With GGA-PBEsol, we obtain for the (110) surface of Bi2Si2O7 (space group C2/m) a surface energy σ of 0.63 J/m2. With r²SCAN, we obtain for monoclinic Rb$_3$GdHf$_2$O$_4$N$_2$ (space group C2/m) a theoretical E$_g$ of 2.36 eV. Calculations on the (20-3) surface of NaCuS2 (space group C2/m) with r²SCAN yield a surface energy σ of 0.32 J/m2. With BEEF-vdW, we obtain for tetragonal ordered Hf$_{0.2}$Ti$_{0.8}$Ni$_3$ (space group P4/m) a formation energy from the elements of -0.46 eV atom⁻¹. With r2SCAN+rVV10, we obtain for Rb3VSe4 (space group Pnma) a theoretical E$_g$ of 1.54 eV. Calculations on Sr3V2O8 (space group R-3m) with HSEsol yield a magnetic moment per atom of 0.00 Bohr magnetons per atom. With r2SCAN+rVV10, we obtain for the (001) face of tetragonal Li$_2$MgSnSe$_4$ (space group I$\bar{4}$2m) an ionization energy of 5.03 eV. Calculations on pyrochlore Pb$_2$Os$_2$O$_7$ with r²SCAN yield an atomic volume of 13.0 A^3/atom. With r2SCAN+rVV10, we obtain for Ge2WO2F6 (space group Pc) an atomic volume of 14.4 A^3/atom. With HSE, we obtain for ZnNiO3 (space group R-3) a theoretical minimum direct energy gap of 2.65 eV. In the lab, CaAs (P-62m) shows a volume of 26.39 Å³/atom (diffraction). With r²SCAN, we obtain for hexagonal CaAs (space group P$\bar{6}$2m) an atomic volume of 26.4 A^3/atom. Calculations on tetragonal Gd$_2$NH$_3$ (space group I$\bar{4}$2d) with r²SCAN yield a theoretical E$_g$ of 1.66 eV. Calculations on a neutral vacant niobium site in orthorhombic HfTa$_2$Nb$_2$W$_{12}$Os$_2$ (space group Cmmm) (Nb-rich) with r²SCAN yield an energy of formation of 4.00 eV. With r²SCAN, we obtain for the (130) face of orthorhombic LaSc$_2$S$_4$ (space group Cmcm) a surface energy σ of 0.63 J/m2. With RPBE, we obtain for the (010) face of monoclinic Zr$_5$Pd$_5$Cu$_2$Au$_8$ (space group P2/c) a *OH adsorption energy ΔE from RPBE of -0.77 eV, a *CO adsorption energy ΔE from RPBE of -0.95 eV and a DFT-RPBE adsorption energy of OH relative to that of CO of 0.18 eV. With r2SCAN+D4, we obtain for rhombohedral Hf$_2$ON$_2$H$_2$ (space group R$\bar{3}$m) a magnetic moment per atom of 0.00 Bohr magnetons per atom. With HSE, we obtain for rhombohedral Pr$_2$TeF$_4$ (space group R$\bar{3}$m) (remark: 4f levels left out) a theoretical minimum direct energy gap of 3.29 eV. Calculations on the (401) face of monoclinic Li$_4$Sc$_3$Zr$_7$Co$_8$Cu$_3$Sn$_6$Sb$_4$ (space group Cm) (no spin) with r²SCAN (remark: may be polar) yield a surface energy σ of 1.60 J/m2. With r²SCAN, we obtain for the (10$\bar{1}$4) face of rhombohedral Sc$_2$CS (space group R$\bar{3}$m) a surface energy σ of 0.97 J/m2. Calculations on B2AsP (space group I-42d) with r²SCAN yield a formation energy from the elements of -0.29 eV atom⁻¹. Calculations on tetragonal Hf$_7$Hg$_2$H (space group I4/mmm) with r²SCAN yield a crystallographic density D$_x$ of 13.79 g/cc, a ΔE vs. competing phases of 130 meV atom⁻¹, an energy of cohesion of 4.84 eV atom⁻¹ and a DOS at E$_F$ of 0.90 per eV per atom. Calculations on interstitial Cu in Sr6ScAl(BO3)6 (space group R-3) with r2SCAN, against HSE06's band edges yield a donor ionization energy of 2.02 eV, a depth of the defect's deepest level from the nearer band edge of 2.02 eV and an acceptor charge transition level referenced to the VBM of 4.87 eV. Calculations on the (11-20) surface of Zn8Al7SbAs8S8 (space group R3m) with r²SCAN yield a surface energy σ of 0.54 J/m2. Calculations on monoclinic Ba$_2$Fe$_2$SiO$_7$ (space group P2$_1$) with r2SCAN+U yield a formation energy from the elements of -2.65 eV atom⁻¹.